At the PBE level, ordered GaP0.5As0.5 in P-4m2 (remark: without LO-TO splitting) shows a highest-frequency Γ mode without LO–TO splitting of 347 1/cm.
At the PBE level, WAlN2 (tungsten aluminum nitride) in P3m1 (remark: without LO-TO splitting) shows a highest-frequency Γ mode without LO–TO splitting of 757 1/cm.
At the LDA level, ordered MgS0.5Se0.5 in P3m1 (at 1 GPa) shows a calculated minimum direct band gap of 2.582 eV.
At the rev-vdW-DF2 level, Sb2Se2Te in R3m shows a unit-cell parameter a of 4.145 angstrom, a unit-cell edge length c of 29.11 angstrom, a theoretical density of 6.085 g/cm³ and a ⟨dNN⟩ of 2.932 angstrom. As measured, it has a = 4.112, c = 29.495 Å (diffraction).